Calculated properties

KAl(CO₃)₂ (space group R3̄) by GGA-PBE → average volume per atom 12 Å³/atom
HfMoI₇ (space group Cm) by r²SCAN+rVV10 → maximum magnetic moment on an individual atom 2.11 Bohr magnetons, magnetic polarization J 0.00 T
Tl₂Ba₂CaPd₂O₈ (space group I4/mmm) by r²SCAN → E_form -1.6 eV per atom
Al₂(CN₂)₃ (space group R3̄c) by r²SCAN → average volume per atom 11 Å³/atom
Rb2PbMgF6 (space group Fm-3m) by HSE → total magnetic moment per atom 0.0 Bohr magnetons per atom
ScNi₅ (space group P6/mmm) by GGA-PBE → average volume per atom 13 Å³/atom [experimental value: volume = 12.34 Å³/atom (diffraction)]
Nb₂FeSi₂ (space group P4/mbm) by r²SCAN → density 6.72 g cm⁻³, E_hull (compound itself excluded from the hull) 68 meV/atom, cohesive energy per atom 5.90 eV per atom, density of states at the Fermi level 0.43 per eV per atom
Sr₂GeP₄ (space group I4̄2d), gap: G0W0, wavelength: 808, thickness: 500 by an independent-particle absorption spectrum (r²SCAN, shifted to G0W0's gap) → calculated optical absorption edge minus bandgap 0.46 eV, refractive index at 808 nm 3.17, birefringence (λ = 808 nm) 0.272